DFT results

We ran HSE06 hybrid DFT on CuRb2Sb (Cmcm) and found that its cell volume per atom is 36.9 Å^3/atom.

When Be6CN3 (R-3) is calculated with r2SCAN meta-GGA, the ρ is 2.19 g/cm³, the decomposition energy (negative if stable) is 283 meV per atom and the cohesion energy is 5.17 eV per atom.

We ran r2SCAN meta-GGA on AlMnAu2 (P4/mmm) and found that its total magnetic moment per atom is 0.00 μB per atom. Experiment gives AlMnAu2 (L21, Fm-3m) a saturation moment per atom of 1.05 μB (spontaneous magnetisation at 4.2 or 5 K).

When Mn2NiK3O6 (C2/m) is calculated with r2SCAN+U+rVV10, the max. atomic moment is 3.32 μ_B, the spontaneous magnetization is 0.00 T and the E(lowest non-FM order) − E(FM) is -25 meV per magnetic atom.

We ran DFT (PBE) on Be7Cu3B2 (R3m) and found that its cell volume per atom is 8.3 Å^3/atom.

When Ru8B7P (Amm2) (compare: mixture) is calculated with PBE against the same mixture, the PBE energy relative to the mixture of competing phases is 29 meV per atom.

We ran r2SCAN+rVV10 on Ta2Te (P4/mmm) and found that its cell volume per atom is 21.6 Å^3/atom.

We ran r2SCAN0 on Cs3NiO6 (P-1) and found that its r²SCAN0 energy gap E_g is 3.47 eV.

When ReNF4 (P1) is calculated with r2SCAN+rVV10, the cell volume per atom is 14.7 Å^3/atom.

We ran r2SCAN meta-GGA on PtLaSb (F-43m) and found that its ρ is 9.45 g/cm³ and its decomposition energy (negative if stable) is 40 meV per atom.

When potassium trifluorocuprate(II) (Pm-3m) is calculated with r2SCAN meta-GGA, the ρ is 4.12 g/cm³, the decomposition energy (negative if stable) is 21 meV per atom and the cohesion energy is 3.85 eV per atom.

When Ru2KSb2 (I4/mmm) is calculated with r2SCAN+rVV10, the ρ is 6.69 g/cm³, the decomposition energy (negative if stable) is 135 meV per atom, the cohesion energy is 4.16 eV per atom and the DOS at the Fermi level is 0.58 per eV per atom.

When Mn3CoC (Pm-3m) is calculated with r2SCAN meta-GGA, the cell volume per atom is 11.9 Å^3/atom.

We ran r2SCAN+U on MoFeCsF6 (C2) and found that its ρ is 3.28 g/cm³ and its decomposition energy (negative if stable) is 139 meV per atom.

When RuTaSb (F-43m) is calculated with r2SCAN+rVV10, the heat of formation is -0.46 eV per atom.

We ran DFT (PBE) on tetragonal dimagnesium cobalt pentahydride and found that its calculated band gap is 0.20 eV. In the lab, it shows a band gap of 2.0 eV (empty Mg p-states to valence band edge, X-ray absorption and emission).

When ThRe2C3 (Cmmm) is calculated with r2SCAN meta-GGA, the heat of formation is 0.20 eV per atom.

When mercury monoxide (Pnma) is calculated with DFT (PBE), the cell volume per atom is 18.7 Å^3/atom. Experiment gives it a volume of 16.07 Å³/atom (diffraction).

We ran r2SCAN meta-GGA on TaAcBa2O6 (C2/m) and found that its cell volume per atom is 16.8 Å^3/atom.

We ran r2SCANh on CsBiTh2O6 (Fm-3m) and found that its calculated band gap is 0.26 eV.

When Ba3Sn2O5(OH)4 (C2) is calculated with r2SCAN+rVV10, the shear modulus G is 62 GPa and the Young's modulus is 156 GPa.

When W2Fe2O9 (I4/m) is calculated with r2SCAN+U, the max. atomic moment is 3.70 μ_B, the spontaneous magnetization is 0.00 T and the E(lowest non-FM order) − E(FM) is -186 meV per magnetic atom.

We ran HSE06 hybrid DFT on Ba2NaAsTe (P4/nmm) and found that its calculated minimum direct band gap is 1.02 eV.

When Ca2OI2 (R-3m) is calculated with r2SCAN+rVV10, the cell volume per atom is 26.6 Å^3/atom.